First-principles data

Q: What does PET-MAD-S 1.6+D3(BJ) (machine-learned potential) give for layered lithium cobalt oxide?
A: The cell volume per atom is 7.9 Å^3/atom.
When it is measured, the volume is 8.06 Å³/atom (diffraction).

Task: estimate the PET-MAD-S 1.6 (machine-learned potential) result for tetragonal lead titanate.
Answer: cell volume per atom 13.1 Å^3/atom
When it is measured, the volume is 12.63 Å³/atom (diffraction).

Task: estimate the PW91 result for MAX-phase AlNTi2 (at 15 GPa).
Answer: cell volume per atom 12.3 Å^3/atom

Q: What does DFT-PBEsol give for Al5NbTaTi (P4/mmm)?
A: The cell volume per atom is 16.0 Å^3/atom.

Task: estimate the PET-OMat-S+D3(BJ) (machine-learned potential) result for GaInN3Sc (P3m1).
Answer: cell volume per atom 11.2 Å^3/atom

Task: estimate the non-SCC DFTB (tight binding) result for β-cristobalite silica (I-42d).
Answer: cell volume per atom 14.1 Å^3/atom
Experimentally, SiO2 (P3221) has a volume of 12.57 Å³/atom (diffraction).

Task: estimate the DFT-PBEsol result for ORb (P63/mmc).
Answer: cell volume per atom 20.4 Å^3/atom

Q: What does DFT-PBEsol give for NbAs2 (C2/m)?
A: The cell volume per atom is 17.7 Å^3/atom.
Measurements on NbAs2 (C2/m) find a volume of 18.01 Å³/atom (295 K, diffraction).

Q: What does DFT-r2SCAN give for BaCu2Se2 (I4/mmm) ((001)-plane biaxial strain: -1.5%)?
A: The cell volume per atom is 21.2 Å^3/atom.
In the lab, unstrained BaCu2Se2 (I4/mmm) shows a volume of 21.52 Å³/atom (diffraction).

Task: estimate the DFT-PBEsol result for rock-salt CaO (Fm-3m) (remark: doubtful).
Answer: cell volume per atom 13.6 Å^3/atom
Experimentally, it has a volume of 13.92 Å³/atom (300 K, diffraction).

Task: estimate the CHGNet 0.3.0+D3(BJ) (machine-learned potential) result for ZB gallium arsenide ((001)-plane biaxial strain: +1.5%).
Answer: cell volume per atom 22.5 Å^3/atom
As measured, unstrained GaAs (F-43m) has a volume of 22.59 Å³/atom (diffraction).

Q: What does DFT-PBE give for rutile-type ruthenium dioxide?
A: The cell volume per atom is 10.7 Å^3/atom.
In experiments on it, the volume is 10.45 Å³/atom (diffraction).

Task: estimate the DFT (LDA) result for NiAs-type lanthanum monoiodide.
Answer: cell volume per atom 30.6 Å^3/atom
Experiment gives LaI (P63/mmc) a volume of 32.46 Å³/atom (diffraction).

Task: estimate the PET-OMAD-S (machine-learned potential) result for rocksalt silver chloride (Fm-3m) (at 4 GPa).
Answer: cell volume per atom 19.0 Å^3/atom
Experimentally, AgCl (Fm-3m) at ambient pressure has a volume of 21.33 Å³/atom (diffraction).

Q: What does DFT-PBEsol give for Cu2Sc (I4/mmm)?
A: The cell volume per atom is 14.5 Å^3/atom.

Task: estimate the DFT-PBEsol result for AlGaP2 (P-4m2).
Answer: cell volume per atom 20.3 Å^3/atom

Q: What does DFT-PBE give for zincblende zinc selenide (under uniaxial strain of -1% in the [001] direction)?
A: The cell volume per atom is 23.7 Å^3/atom.
Measurements on unstrained ZnSe (F-43m) find a volume of 22.76 Å³/atom (diffraction).

Q: What does PET-OMat-S (machine-learned potential) give for BeS2Zn (P-4m2) (under uniaxial strain of +1% in the [100] direction)?
A: The cell volume per atom is 17.3 Å^3/atom.

Q: What does Stillinger-Weber (force field) give for wurtzite zinc sulfide (initially wurtzite)?
A: The cell volume per atom is 19.7 Å^3/atom.
Experimentally, ZnS (P63mc) has a volume of 19.81 Å³/atom (diffraction).

Task: estimate the DFT-PBE result for hexagonal close-packed lithium.
Answer: cell volume per atom 19.8 Å^3/atom
Experiment gives it a volume of 21.34 Å³/atom (78 K, diffraction).

Task: estimate the optB88-vdW result for InAl3P4 (P-43m).
Answer: cell volume per atom 22.5 Å^3/atom

Q: What does DFT-PBEsol give for Hf4SiGe3S4 (I-42m)?
A: The cell volume per atom is 16.7 Å^3/atom.

Task: estimate the MACE-MPA-0 (machine-learned potential) result for zincblende gallium phosphide ((001)-plane biaxial strain: +0.75%).
Answer: cell volume per atom 21.0 Å^3/atom
In experiments on unstrained GaP (F-43m), the volume is 20.24 Å³/atom (diffraction).

Q: What does DFT-PBE give for cubic dicalcium silicide?
A: The cell volume per atom is 30.8 Å^3/atom.

Task: estimate the DFT-PBEsol result for PtGe (platinum monogermanide) (P63mc).
Answer: cell volume per atom 16.9 Å^3/atom
In the lab, PtGe (Pnma) shows a volume of 16.14 Å³/atom (diffraction).

Q: What does PBEsol+D3 give for AlGaN2 (P4/mmm) ((001)-plane biaxial strain: +2.4%)?
A: The cell volume per atom is 9.1 Å^3/atom.

Task: estimate the DFT-PBE result for rocksalt zirconium carbide (Fm-3m) (under uniaxial strain of +1.5% in the [110] direction).
Answer: cell volume per atom 13.3 Å^3/atom
In experiments on unstrained ZrC (Fm-3m), the volume is 12.98 Å³/atom (298 K, diffraction).

Q: What does DFT-r2SCAN give for TlBiS2 (thallium bismuth sulfide) (R-3m)?
A: The cell volume per atom is 27.2 Å^3/atom.
Measurements on it find a volume of 26.59 Å³/atom (295 K, diffraction).

Task: estimate the PBE+D4 result for zinc-blende CdS (F-43m) (+3.6% uniaxial strain along [111]).
Answer: cell volume per atom 25.5 Å^3/atom
When unstrained CdS (F-43m) is measured, the volume is 24.81 Å³/atom (diffraction).

Task: estimate the DFT (LDA) result for Li2ZrN2 (lithium zirconium nitride) (P-3m1) ((0001)-plane biaxial strain: -0.8%).
Answer: cell volume per atom 9.6 Å^3/atom

Q: What does DFT (LDA) give for AuCu3-type LuPt3?
A: The cell volume per atom is 15.9 Å^3/atom.
In experiments on it, the volume is 16.33 Å³/atom (diffraction).

Q: What does BLYP give for VFeSb (F-43m) (at 4 GPa)?
A: The cell volume per atom is 16.3 Å^3/atom.